Computed values

K2ZrO3 in Cmmm by WC → average volume per atom 16 Å3/atom [experiment: K2ZrO3 (Pnma): volume 18.20 Å³/atom (diffraction)]
Pt6InSi in P4/mmm by DFT-r2SCAN → average volume per atom 15 Å3/atom
indium gallium zinc oxide in R3m, #160, +0.75% uniaxial strain parallel to [1-100] by DFT-PBEsol → average volume per atom 12 Å3/atom
Mg<sub>2</sub>CdSnS<sub>4</sub> in R3m, #160 by PET-MAD-S 1.6 (machine-learned potential) → average volume per atom 20 Å3/atom
TiPtCu in P-6m2, #187 by DFT-r2SCAN → average volume per atom 14 Å3/atom
ScTiZr6Cu4 in I4mm by SevenNet-l3i5 (machine-learned potential) → average volume per atom 19 Å3/atom
CsRbLiAlH<sub>6</sub> in P3m1, #156 by DFT-PBEsol → average volume per atom 15 Å3/atom
CaHOF in Pmn2<sub>1</sub>, #31 by DFT-r2SCAN → average volume per atom 12 Å3/atom